DFT results

| formula | space group | case | method | remark | result | experimental value |
|---|---|---|---|---|---|---|
| Au | - | thin film exposing the (001) face, ~12 Å thick | DFT (PBE) | - | lattice constant a 3.320 Å; mean distance to the nearest neighbour 2.829 Å; height between the outermost atoms 9.656 Å | - |
| Ge$_{2}$N$_{2}$O | Cmc2$_{1}$, #36 | - | DFT (PBEsol) | - | lattice constant a 9.375 Å; lattice constant b 5.795 Å; lattice constant c 5.143 Å; density 4.499 g/cm³; mean distance to the nearest neighbour 1.804 Å; shortest distance between two atoms 1.782 Å | a = 9.312, b = 5.755, c = 5.105 Å (diffraction, on the paper's own axes) |
| LiFeP | P4/nmm, #129 | - | DFT (PBE) | - | lattice constant a 3.699 Å; lattice constant c 5.895 Å | a = 3.692, c = 6.031 Å (powder X-ray diffraction) |
| WGeSi | I4mm, #107 | - | DFT (PBEsol) | - | lattice constant a 3.254 Å; lattice constant c 8.002 Å | - |
| CoNiCu2 | Cm | Pt substituting for Ni (next to 4 Co, 6 Cu and 2 Ni), 16.7% Pt | DFT (PBE) | - | lattice constant a 8.445 Å; lattice constant b 2.522 Å; lattice constant c 8.867 Å; mean distance from the doped site to its 12 nearest neighbours 2.584 Å; change in volume per atom 2.135 % | - |
| CuO | P4$_{2}$/mmc, #131 | point defect $\mathrm{Ag_{Cu}}$, doped with 6.25% silver | DFT (PBE) | - | lattice constant a 2.979 Å; lattice constant c 5.170 Å; mean distance from the doped site to its 4 nearest neighbours 2.199 Å; change in volume per atom 1.975 % | - |
| IrCo$_{3}$Si$_{4}$ | R3, #146 | point defect $\mathrm{Fe_{Ir}}$, 1 in every 4 substituted | DFT (PBEsol) | - | lattice constant a 6.313 Å; lattice constant c 7.744 Å; mean distance from the doped site to its 13 nearest neighbours 2.528 Å; change in volume per atom -1.547 % | - |
| double perovskite Ba$_{2}$ZnWO$_{6}$ | - | - | DFT (r2SCAN) | - | lattice constant a 8.138 Å | a = 8.122 Å (experimental value quoted from Iwakura et al.) |
| FeSe | P4/nmm, #129 | - | rev-vdW-DF2 | doubtful | lattice constant a 3.643 Å; lattice constant c 5.472 Å; density 6.166 g/cm³; mean distance to the nearest neighbour 2.300 Å; mean spacing of the layers 5.472 Å | a = 3.775, c = 5.512 Å (PbO type, tetragonal, X-ray powder diffraction), density 6.7 g/cm³ (300 K) |
| NaInO$_{2}$ | R-3m, #166 | point defect $\mathrm{Pb_{Na}}$, doped with 25% lead | DFT (PBEsol) | - | lattice constant a 3.310 Å; lattice constant c 17.01 Å; mean distance from the doped site to its 6 nearest neighbours 2.549 Å; change in volume per atom 8.358 % | - |
| Ta$_{2}$NbWMo$_{2}$ | Cmm2, #35 | - | DFT (PBEsol) | - | lattice constant a 3.200 Å; lattice constant b 4.578 Å; lattice constant c 13.42 Å; density 14.03 g/cm³; mean distance to the nearest neighbour 2.745 Å; shortest distance between two atoms 2.739 Å | - |
| SnSiGe$_{2}$ | Pm, #6 | point defect $\mathrm{Sb_{Ge}}$ (site 4 of 6), doped with 8.33% antimony | DFT (r2SCAN) | - | lattice constant a 7.215 Å; lattice constant b 4.160 Å; lattice constant c 10.19 Å; mean distance from the doped site to its 4 nearest neighbours 2.775 Å; change in volume per atom 2.263 % | - |
| CdSn5S6 | Pm | Ga substituting for Sn (site 3 of 5), 1 in 10 | rVV10 | - | lattice constant a 5.949 Å; lattice constant b 4.043 Å; lattice constant c 12.34 Å; mean distance from the doped site to its 3 nearest neighbours 2.600 Å; change in volume per atom -2.347 % | - |
| Hf$_{2}$ZrSe$_{4}$Te$_{2}$ | P3m1, #156 | - | r2SCAN+D3(BJ) | - | lattice constant a 3.815 Å; lattice constant c 19.20 Å | - |
| SiO$_{2}$ | C2, #5 | - | DFT (PBEsol) | - | lattice constant a 7.631 Å; lattice constant b 12.01 Å; lattice constant c 4.938 Å | - |
| TaVN$_{2}$ | P-6m2, #187 | - | DFT (PBE) | - | lattice constant a 2.869 Å; lattice constant c 5.545 Å; density 10.92 g/cm³; mean distance to the nearest neighbour 2.136 Å; shortest distance between two atoms 2.112 Å | - |
| L12 Ni$_{3}$Fe | Pm-3m, #221 | point defect $\mathrm{Cu_{Fe}}$, 1 in every 8 substituted | DFT (PBE) | - | lattice constant a 3.542 Å; mean distance from the doped site to its 12 nearest neighbours 2.522 Å; change in volume per atom -0.185 % | - |
| ScBi$_{2}$FeO$_{6}$ | R3, #146 | point defect $\mathrm{Ti_{Fe}}$, 1 in every 4 substituted | DFT (PBE) | - | lattice constant a 5.725 Å; lattice constant c 14.39 Å; mean distance from the doped site to its 6 nearest neighbours 2.018 Å; change in volume per atom 0.265 % | - |
| HfTiO$_{4}$ | C2/m, #12 | - | DFT (PBE) | - | lattice constant a 12.72 Å; lattice constant b 3.887 Å; lattice constant c 6.804 Å; density 5.990 g/cm³; mean distance to the nearest neighbour 1.914 Å; β of the conventional cell 106.9 ° | HfTiO4 (Pbcn): density 7.21 g/cm³ |
| VNbO$_{4}$ | Cmmm, #65 | - | DFT (PBE) | - | lattice constant a 6.624 Å; lattice constant b 6.731 Å; lattice constant c 3.002 Å; density 5.157 g/cm³; mean distance to the nearest neighbour 2.000 Å; mean distance from Nb to its 6 nearest neighbours 2.011 Å | - |
| TaNb$_{2}$MoAl$_{12}$ | Pmmm, #47 | - | DFT (r2SCAN) | - | lattice constant a 3.823 Å; lattice constant b 7.630 Å; lattice constant c 8.483 Å | - |
| ZrSnS$_{2}$Se$_{2}$ | Pm, #6 | - | PBE+D3(BJ) | - | lattice constant a 5.942 Å; lattice constant b 3.697 Å; lattice constant c 6.568 Å; density 4.973 g/cm³; mean distance to the nearest neighbour 2.585 Å; β of the conventional cell 91.35 ° | - |
| Mn$_{3}$Sn | P6$_{3}$/mmc, #194 | - | DFT (PBEsol) | - | lattice constant a 5.367 Å; lattice constant c 4.248 Å; density 8.884 g/cm³; mean distance to the nearest neighbour 2.495 Å; shortest distance between two atoms 2.430 Å | - |
| Lu2TaNbO8 | P2 | - | DFT (PBEsol) | - | lattice constant a 5.052 Å; lattice constant b 5.357 Å; lattice constant c 5.230 Å; density 8.872 g/cm³; mean distance to the nearest neighbour 1.966 Å; β of the conventional cell 96.18 ° | - |
| VPBr | P63mc | Se substituting for Br, 1 in 8 | PBE+D3(BJ) | - | lattice constant a 3.278 Å; lattice constant c 11.57 Å; mean distance from the doped site to its 3 nearest neighbours 2.509 Å; change in volume per atom -1.145 % | - |
| Ti$_{2}$AuCu | P4mm, #99 | - | DFT (PBEsol) | - | lattice constant a 3.192 Å; lattice constant c 5.933 Å; density 9.783 g/cm³; mean distance to the nearest neighbour 2.660 Å; shortest distance between two atoms 2.618 Å | - |
| Sb$_{2}$SeTe$_{2}$ | Cm, #8 | point defect $\mathrm{I_{Te}}$ (site 4 of 4), doped with 12.5% iodine | PBE+D3(BJ) | - | lattice constant a 19.88 Å; lattice constant b 4.192 Å; lattice constant c 7.351 Å; mean distance from the doped site to its 6 nearest neighbours 3.200 Å; change in volume per atom 1.973 % | - |
| MoFe$_{2}$B$_{4}$ | Immm, #71 | point defect $\mathrm{Nb_{Mo}}$, 1 in every 5 substituted | DFT (PBEsol) | - | lattice constant a 2.965 Å; lattice constant b 3.073 Å; lattice constant c 12.50 Å; mean distance from the doped site to its 12 nearest neighbours 2.378 Å; change in volume per atom 0.690 % | - |
| CaCuO$_{2}$ | P4/mmm, #123 | - | DFT (PBEsol) | - | lattice constant a 3.817 Å; lattice constant c 3.150 Å | a = 3.85, c = 3.16 Å (tetragonal) |
| Sn$_{2}$SSe$_{3}$ | - | two-dimensional crystal | DFT (r2SCAN) | - | lattice constant a 3.796 Å; lattice constant b 6.568 Å; mean distance to the nearest neighbour 2.653 Å; height between the outermost atoms 3.181 Å; mean distance from Sn to its 6 nearest neighbours 2.682 Å | - |
| Cd3Hg3Se2Te4 | P1 | Ag substituting for Hg (site 1 of 3), 1 in 6 | DFT (r2SCAN) | - | lattice constant a 4.511 Å; lattice constant b 7.830 Å; lattice constant c 12.02 Å; mean distance from the doped site to its 4 nearest neighbours 2.741 Å; change in volume per atom -1.236 % | - |
| TiPtSi | Pnma, #62 | - | DFT (r2SCAN) | - | lattice constant a 6.357 Å; lattice constant b 3.794 Å; lattice constant c 7.350 Å | a = 6.336, b = 3.802, c = 7.337 Å (powder XRD, on the paper's own axes) |